AgCoIn2Bi2 in F222 by DFT (PBEsol) -> bulk modulus 75 GPa
Ti-Ni-In compound TiNiIn in #194 by PET-OMat-S (machine-learned potential) -> bulk modulus 118 GPa
Mo₂CSi in #44 by PET-MAD-S 1.6 (machine-learned potential) -> bulk modulus 282 GPa
Pb₆SSe₄Te in #156 by PET-OMat-S (machine-learned potential) -> bulk modulus 43 GPa
CoWF₆ (cobalt tungsten fluoride) in #148 by PET-OMat-S (machine-learned potential) -> bulk modulus 27 GPa
Sn7Pb in P-43m by SG4 -> bulk modulus 40 GPa
ScPd2Cu in P4/mmm by DFT (PBEsol) -> bulk modulus 158 GPa
HfNi2Si3 in P-4m2 by hybrid DFT (HSE06) -> bulk modulus 158 GPa
Ba-Pd-Au compound BaPd₃Au₂ in #191 by DFT (PBEsol) -> bulk modulus 116 GPa
CsNa2TaS4 in I-42m by Hartree-Fock -> bulk modulus 18 GPa
MoP₂ (molybdenum phosphide) in #12 by hybrid DFT (HSE06) -> bulk modulus 204 GPa [observed: MoP2 (Cmc21): bulk modulus = 238 GPa (equation-of-state fit to compression data)]
Li-Mg-La-Pd compound LiMgLaPd₂ in #119 by hybrid DFT (HSE06) -> bulk modulus 62 GPa
MgCd3Se4 in P-43m by PET-OMAD-S (machine-learned potential) -> bulk modulus 49 GPa
BaPdPbSi2 in I4mm by DFT (PBEsol) -> bulk modulus 74 GPa
MgCd₅S₂Te₄ in #156 by HISS -> bulk modulus 47 GPa
Rb₂Sb₂STe₃ in #1 by DFT (PBEsol) -> bulk modulus 12 GPa
Ba2AlGa3Se8 in Pm by PET-OMat-S (machine-learned potential) -> bulk modulus 25 GPa
Mg₃HgS₄ (magnesium mercury sulfide) in #215 by DFT-LDA -> bulk modulus 63 GPa
YInSSe in #160 by PET-OMat-S (machine-learned potential) -> bulk modulus 27 GPa
Al₃GaP₂As₂ in #25 by DFT (PBEsol) -> bulk modulus 79 GPa
Ta-Fe-Ir-Al compound TaFeIrAl in #216 by hybrid DFT (HSE06) -> bulk modulus 235 GPa
Ag-Zn compound AgZn₂ in #164 by PET-OMat-S (machine-learned potential) -> bulk modulus 76 GPa
Ca-Mg-Sn compound CaMgSn in #62 by DFT (PBEsol) -> bulk modulus 44 GPa
K₂ScRuO₆ (potassium scandium ruthenium oxide) in #225 by PET-OMAD-S (machine-learned potential) -> bulk modulus 138 GPa
HfZrBr8 in P2 by rVV10 -> bulk modulus 15 GPa
In₂MnMgF₆ (indium manganese magnesium fluoride) in #225 by MACE-MPA-0 (machine-learned potential) -> bulk modulus 64 GPa
Ba3SrSbBr5 in Imm2 by DFT (PBEsol) -> bulk modulus 23 GPa
LiTaIrAl in F-43m by DFT-LDA -> bulk modulus 200 GPa
Ti-Zn-Cu-Ga compound Ti₃ZnCu₂Ga₆ in #12 by DFT (PBEsol) -> bulk modulus 128 GPa
Cs₂CdHgSb₂ (cesium cadmium mercury antimonide) in #187 by DFT (PBEsol) -> bulk modulus 23 GPa
Zr₈AsP₃ in #107 by DFT (PBEsol) -> bulk modulus 143 GPa
Ba₄CaTe₅ (barium calcium telluride) in #139 by DFT (PBEsol) -> bulk modulus 33 GPa